With DFT-r2SCAN, we obtain for the (010) surface of BiIn3S6 in P21/m (7.7 Å film) a calculated smallest direct gap of 1.704 eV.
Calculations on tetragonal InK4Br5(001) in I4/m (film 6.5 angstroms in thickness) with DFT-HSE06 yield a calculated smallest direct gap of 4.604 eV.
Calculations on a nanosheet of monoclinic SnZrSe4 in P2_1/m (2-layer stack) with optB86b-vdW yield a calculated smallest direct gap of 0.911 eV.
With DFT-PBEsol, we obtain for K2MoO2S2 in C2/c a calculated smallest direct gap of 2.212 eV.
Calculations on orthorhombic Ga3NP2(010) in Imm2 (film 10.9 angstroms in thickness) with DFT-HSE06 yield a calculated smallest direct gap of 1.163 eV.
With DFT (LDA), we obtain for monoclinic IrPS3Se in C2/m a calculated smallest direct gap of 1.362 eV.
With DFT-PBEsol, we obtain for monoclinic Ge2Si5C(010) in Cm (film 9.2 angstroms in thickness) (remark: doubtful: the gap is so narrow that the bands may be crossed or inverted) a calculated smallest direct gap of 0.153 eV.
Calculations on monoclinic CdPb2SeTe2(110) in C2/m (film 8.3 angstroms in thickness) with HISS yield a calculated smallest direct gap of 2.095 eV.
Calculations on a nanosheet of trigonal TeAsCl in P3m1 (2-layer stack) with HISS yield a calculated smallest direct gap of 1.128 eV and a hole mass (harmonic mean over directions) of 0.778 m_e.
Calculations on the (100) surface of PbB2Se4 in I422 (11.1 Å film) with r²SCAN+rVV10 yield a calculated smallest direct gap of 1.968 eV.
Calculations on rhombohedral ordered In0.2Ga0.8P in R3m with HISS yield a calculated smallest direct gap of 2.361 eV.
Calculations on monoclinic CoSBr in C2/m with rev-vdW-DF2 yield a calculated smallest direct gap of 0.440 eV.
With HSE06@PBE, we obtain for orthorhombic Ga2AlN3 in Cmc2_1 a calculated smallest direct gap of 3.995 eV. As measured, Ga2AlN3 (alloy, P63mc) has a band gap of 4.09 eV (film, photoluminescence peak).
Calculations on orthorhombic Pb5SSe2Te2 in Immm with r²SCAN+SOC (remark: doubtful: the gap is so narrow that the bands may be crossed or inverted) yield a calculated smallest direct gap of 0.060 eV.
With DFT-HSE06, we obtain for monoclinic GaMgAs in C2 (remark: doubtful) a calculated smallest direct gap of 0.732 eV.
With HISS, we obtain for orthorhombic Au2RbPSe4(010) in I222 (film 16.0 angstroms in thickness) a calculated smallest direct gap of 2.848 eV.